Computed values

compound; symmetry; system; functional; volume [Å³ per atom]; observed
KPO3; R3m; -; SCAN; 16.4; KPO3 (Pnma): volume 17.11 Å³/atom (diffraction)
GaAlSb₂; Pmm2; -; r2SCAN+D3(BJ)-ATM; 28.8; -
ZrPt₆Al; P4/mmm; -; DFT-PBEsol; 15.3; -
double perovskite barium calcium tungsten oxide; Fm3̄m; -; BEEF-vdW; 15.4; Ba2CaWO6 (I4/m): volume 14.76 Å³/atom (diffraction)
Pt₃STe₃Se₂; R3; -; rVV10; 23.4; -
HfNbZnC; P3̄m1; -; DFT-r2SCAN; 15.4; -
MnFe₂ZnN; P4/mmm; +1% biaxial strain parallel to (110); DFT-PBEsol; 10.3; -
Ga₄Al₂As₃P₃; P3m1; -; DFT-PBEsol; 21.4; -